formula	symmetry	case	functional	remark	mean atomic volume [Å^3/atom]	lab value
ScTiNi2	P4/mmm	-	GGA-PBEsol	-	14.3	-
Be2Hg3Se2Te3	R3m	-	GGA-PBEsol	-	27.2	-
Ni-Ag-Cu-Al compound Ni2AgCu3Al2	R3m	-	GGA-PBEsol	-	12.4	-
Fe10CoPd	P-1	-	PET-OMat-S (machine-learned potential)	-	12.0	-
Ni2Mo	P63/mmc	-	GGA-PBEsol	-	11.8	-
CaTe	Pm-3m	at 0.5 GPa	SCAN	-	29.6	CaTe (Fm-3m) at ambient pressure: volume 31.93 Å³/atom (diffraction)
V-Fe-Ni compound V2Fe3Ni3	Pmmm	-	GGA-PBEsol	doubtful	10.8	-
iridium telluride Ir3Te2	R32	-	LDA	-	19.6	-
zirconium tungsten selenide ZrWSe4	P2/m	-	rVV10	-	23.2	-
barium nickel oxide BaNiO2	Cmcm	-	GGA-PBEsol	-	15.3	volume 15.66 Å³/atom (diffraction)
C10H12N2O8S2	P-1	ε_biax = -2% in the (001) plane	HSE06+D3	-	10.1	unstrained C10H12N2O8S2 (P-1): volume 10.53 Å³/atom (diffraction)
calcium gallium antimonide CaGa2Sb	P4/mmm	-	LDA	-	21.5	-
SbAlF6	R-3	-	vdW-DF3-opt1	-	13.1	-
zirconium titanium sulfide Zr3TiS	Pm-3m	-	r²SCAN	-	22.2	-
BaSbAs2	C2/m	under 1 GPa	r²SCAN	-	29.5	-
Ba3RhC3N3	P63/m	at 6 GPa	CHGNet 0.3.0 (machine-learned potential)	-	18.4	-
ordered InHf0.5Zr0.5F5	Cm	-	GGA-PBEsol	-	21.0	-
Ge7Si4C3	R3m	ε_biax = +2.4% in the (0001) plane	GGA-PBEsol	-	17.7	-
Zr3Si	Pmmn	-	r²SCAN	-	20.0	-
ordered HfS1.5Te0.5	C2/m	uniaxial [010] strain of -2%	r2SCAN+D3(BJ)	-	24.1	-
Y2Si2O7	P21/m	-	GGA-PBEsol	-	12.7	volume 12.79 Å³/atom (diffraction)
CaLi4Sb2	R-3m	-	GGA-PBEsol	-	21.2	-
urea (CH4N2O)	P-421m	-	LDA	-	7.9	volume 9.11 Å³/atom (293 K, diffraction)
RbAgSiCl6	P312	-	r²SCAN	-	29.4	-